BaGa<sub>4</sub>C<sub>5</sub> (No. 111) was studied in r2SCAN+rVV10, where its formation energy per atom equals 0.66 eV atom⁻¹.
Sr2TiSiO6 (P212121) was studied in r2SCAN+rVV10, where its mean atomic volume equals 13.3 Å3/atom.
Sr<sub>2</sub>DyOsO<sub>6</sub> (No. 12) was studied in r2SCAN (remark: 4f moments left out), where its total magnetic moment per atom equals 0.00 μB/atom.
the (2 1 -1) La<sub>2</sub>CuAlO<sub>6</sub> surface (No. 14) was studied in r2SCAN+U, where its surface energy per unit area equals 1.29 J/m^2.
Within r2SCAN, Y<sub>2</sub>MoN<sub>3</sub> (No. 62) is found to have a crystallographic density D<sub>x</sub> of 6.82 g/cc, an E<sub>compound</sub> − E<sub>competing</sub> phases of 58 meV atom⁻¹ and an E<sub>coh</sub> per atom of 6.18 eV atom⁻¹.
rutile-type SiO<sub>2</sub> was studied in HSE06, where its calculated E<sub>gap</sub> equals 7.66 eV. Experimentally, it has an optical gap of 8.75 eV (single crystal, 290 K, optical absorption threshold).
Cr<sub>3</sub>PoTe<sub>3</sub> (No. 8) was studied in r2SCAN with spin-orbit coupling, self-consistent, where its MCA constant K from self-consistent r2SCAN calculations equals 1.11 MJ/m³ and its MCA energy per magnetic atom calculated self-consistently with r²SCAN equals 0.413 meV.
MoB (No. 141) was studied in r2SCAN, where its shear elastic modulus equals 218 GPa and its Young's modulus of elasticity equals 534 GPa. In the lab, it shows a Young's modulus of 345 GPa (α, 298 K).
Within r2SCAN, SrIn<sub>2</sub>WTe<sub>6</sub> (No. 1) is found to have a crystallographic density D<sub>x</sub> of 5.99 g/cc, an E<sub>compound</sub> − E<sub>competing</sub> phases of 65 meV atom⁻¹, an E<sub>coh</sub> per atom of 3.43 eV atom⁻¹ and an electronic density of states at the Fermi level N(E<sub>F</sub>) of 0.13 per eV per atom.
MgNi<sub>3</sub>P<sub>2</sub> (No. 12) was studied in r2SCAN, where its incompressibility equals 159 GPa.
LiAlCr4S8 (F-43m) was studied in r2SCAN, where its crystallographic density D<sub>x</sub> equals 3.30 g/cc, its E<sub>compound</sub> − E<sub>competing</sub> phases equals -17 meV atom⁻¹ and its E<sub>coh</sub> per atom equals 4.24 eV atom⁻¹.
Be<sub>4</sub>BC<sub>2</sub> (No. 166) was studied in r2SCAN, where its mean atomic volume equals 6.6 Å3/atom.